Simulation summary

InGa7P8 (I-4m2), As substituting for P (next to 4 Ga), 1 in 16 / GW (G0W0@r2SCAN) / theoretical max. energy gap near E_F 2.152 eV / theoretical energy gap between occupied and unoccupied states 2.152 eV
orthorhombic BeCd2SeTe2 (Imm2), neutral cadmium antisite on the tellurium site (Cd_Te) (next to 4 Cd), 30-atom supercell / HSE / theoretical max. energy gap near E_F 1.762 eV / theoretical energy gap between occupied and unoccupied states 1.762 eV
tetragonal Cd2GeP4Si (I-4), sulfur dopant on a phosphorus site (S_P), 1 out of 20 / r²SCAN / theoretical max. energy gap near E_F 1.249 eV / theoretical energy gap between occupied and unoccupied states 0.000 eV
monoclinic Al3As5Ga3P (Pm), neutral native aluminum interstitial (Al_i), 24-atom supercell / LAK / theoretical max. energy gap near E_F 0.770 eV / theoretical energy gap between occupied and unoccupied states 0.000 eV
wurtzite silicon carbide, rhodium dopant on a silicon site (Rh_Si), 1 out of 36 / HSE (remark: doubtful) / theoretical max. energy gap near E_F 1.627 eV / total spin moment m_s of the cell 0.500 Bohr magnetons / largest on-site spin moment 0.255 Bohr magnetons; vs observed: undoped SiC (2H, P63mc): band gap 3.2 eV
kyanite (Al2O5Si), beryllium dopant on a silicon site (Be_Si) (site 1 of 2), 1 out of 4 / HSE / theoretical max. energy gap near E_F 5.788 eV / theoretical energy gap between occupied and unoccupied states 0.335 eV / total spin moment m_s of the cell 2 Bohr magnetons / largest on-site spin moment 0.647 Bohr magnetons; vs observed: undoped Al2O5Si (kyanite, P-1): band gap 9.4 eV (300 K, normal-incidence specular reflectance)
beta-GaS (P63/mmc) / DD-RSH-CAM / theoretical max. energy gap near E_F 2.729 eV / theoretical energy gap between occupied and unoccupied states 2.729 eV; vs observed: band gap 2.5 eV
Ge6SSeTe4 (P3m1) / LDA / theoretical max. energy gap near E_F 0.415 eV / theoretical energy gap between occupied and unoccupied states 0.415 eV
trigonal CaO6TeZr (P312) / HISS / theoretical max. energy gap near E_F 5.606 eV / theoretical energy gap between occupied and unoccupied states 5.606 eV
orthorhombic C3GeSi4 (Pmc2_1), neutral silicon vacancy (V_Si) (next to 3 C), 32-atom supercell / HSE / theoretical max. energy gap near E_F 0.820 eV / theoretical energy gap between occupied and unoccupied states 0.000 eV
rutile nickel fluoride, indium dopant on a nickel site (In_Ni), 1 out of 8 / r2SCAN+rVV10 (remark: doubtful: the moment doesn't fit the electron count, so bands are partly filled on this k-mesh) / theoretical max. energy gap near E_F 2.375 eV / theoretical energy gap between occupied and unoccupied states 0.000 eV; vs observed: undoped NiF2 (P42/mnm): band gap 9.0 eV
monoclinic Al3GaN3P (Cm), neutral oxygen in an interstitial position (O_i), 32-atom supercell / RS-DDH / theoretical max. energy gap near E_F 1.086 eV / theoretical energy gap between occupied and unoccupied states 1.086 eV
Pb3S2Te (C2/c), Ag substituting for Pb (site 1 of 2), 1 in 18 / HSE / theoretical max. energy gap near E_F 1.036 eV / theoretical energy gap between occupied and unoccupied states 0.000 eV
tetragonal CdGeHgSe4 (I-4) / HSE / theoretical max. energy gap near E_F 1.611 eV / theoretical energy gap between occupied and unoccupied states 1.611 eV
Ga7AlP8 (Pm), neutral H interstitial, 32-atom cell / GGA-PBEsol (remark: doubtful: the moment doesn't fit the electron count, so bands are partly filled on this k-mesh) / theoretical max. energy gap near E_F 0.843 eV / theoretical energy gap between occupied and unoccupied states 0.000 eV
β-MgMoO4 (C2/m), Au substituting for Mo (site 1 of 2), 1 in 4 / HSEsol / theoretical max. energy gap near E_F 1.800 eV / theoretical energy gap between occupied and unoccupied states 1.800 eV / total spin moment m_s of the cell 3 Bohr magnetons / largest on-site spin moment 0.793 Bohr magnetons; vs observed: MgMoO4 (C2/m): optical gap 4.97 eV (the energy at which the edge's Urbach tails converge, from 100 to 500 K, by optical absorption, on a single crystal)
trigonal Ba5Nb4O15 (P-3m1), gallium dopant on a niobium site (Ga_Nb) (3-fold site), 1 out of 4 / DSH (remark: doubtful) / theoretical max. energy gap near E_F 2.322 eV; vs observed: undoped Ba5Nb4O15 (layered perovskite, P-3m1): band gap 3.85 eV
orthorhombic BeCd2O3 (Cmc2_1), mercury dopant on a cadmium site (Hg_Cd), 1 out of 16 / HLE16 / theoretical max. energy gap near E_F 2.031 eV / theoretical energy gap between occupied and unoccupied states 2.031 eV
In2Ga2S5Se (C2), neutral S vacancy (site 1 of 3), 30-atom cell / r2SCAN+D3(BJ) / theoretical max. energy gap near E_F 1.030 eV / theoretical energy gap between occupied and unoccupied states 1.030 eV
tetragonal Ge9Si (I-4), tin dopant on a silicon site (Sn_Si), 1 out of 4 / HISS / theoretical max. energy gap near E_F 1.141 eV / theoretical energy gap between occupied and unoccupied states 1.141 eV
trigonal Ga5In3S2Se6 (P3m1), neutral sulfur antisite on the indium site (S_In) (site 1 of 3), 48-atom supercell / HSE06+D3(BJ) / theoretical max. energy gap near E_F 0.909 eV / theoretical energy gap between occupied and unoccupied states 0.000 eV
orthorhombic Cd6S5Se (C222) / LDA / theoretical max. energy gap near E_F 0.760 eV / theoretical energy gap between occupied and unoccupied states 0.760 eV
monoclinic C8Si7Ti (Cm) / DD-RSH-CAM / theoretical max. energy gap near E_F 2.709 eV / theoretical energy gap between occupied and unoccupied states 2.709 eV
tetragonal KSe4TaTl2 (I-42m), cadmium dopant on a thallium site (Cd_Tl), 12.5% Cd-doped / HSE (remark: doubtful) / theoretical max. energy gap near E_F 1.279 eV / total spin moment m_s of the cell 1 Bohr magnetons / largest on-site spin moment 0.217 Bohr magnetons
rhombohedral I6K2NaY (R3) / ωB97X / theoretical max. energy gap near E_F 9.064 eV / theoretical energy gap between occupied and unoccupied states 9.064 eV
rock-salt MgSe (Fm-3m) / mTASK / theoretical max. energy gap near E_F 4.356 eV / theoretical energy gap between occupied and unoccupied states 4.356 eV; vs observed: MgSe (zincblende, F-43m): band gap 4.0 eV
ZnO (Pm-3n) / DD-r2SCANH / theoretical max. energy gap near E_F 3.421 eV / theoretical energy gap between occupied and unoccupied states 3.421 eV; vs observed: ZnO (hexagonal): band gap 3.2 eV (300 K, direct)
VSe (Cmcm), Nb substituting for V, 1 in 16 / HSE12 (remark: doubtful: a hybrid seldom loses a moment, so this one has probably kept a false state from its start) / theoretical max. energy gap near E_F 2.306 eV / theoretical energy gap between occupied and unoccupied states 2.306 eV / total spin moment m_s of the cell 0.000 Bohr magnetons / largest on-site spin moment 2.605 Bohr magnetons
rock-salt tin telluride (Fm-3m), silicon dopant on a tin site (Si_Sn), 1 out of 16 / r2SCAN+rVV10 (remark: doubtful: the cells may differ in a second way, such as a distortion that only some of them made, so their differences needn't come from the stated change) / theoretical max. energy gap near E_F 0.214 eV / theoretical energy gap between occupied and unoccupied states 0.214 eV; vs observed: undoped SnTe (Fm-3m): band gap 0.3 eV (0 K)
trigonal AgAuF6 (P312), palladium dopant on a silver site (Pd_Ag), 1 out of 6 / GGA-PBEsol (remark: doubtful: the moment doesn't fit the electron count, so bands are partly filled on this k-mesh) / theoretical max. energy gap near E_F 0.266 eV / theoretical energy gap between occupied and unoccupied states 0.000 eV
LiZrNiIn (F-43m), neutral Ni-on-In antisite, 32-atom cell / DD-r2SCANH / theoretical max. energy gap near E_F 0.238 eV / theoretical energy gap between occupied and unoccupied states 0.171 eV / total spin moment m_s of the cell 3 Bohr magnetons / largest on-site spin moment 1.231 Bohr magnetons
Ga3Al3AsSb5 (P3m1), neutral Ga-on-Al antisite (site 3 of 3), 36-atom cell / HSE / theoretical max. energy gap near E_F 0.670 eV / theoretical energy gap between occupied and unoccupied states 0.670 eV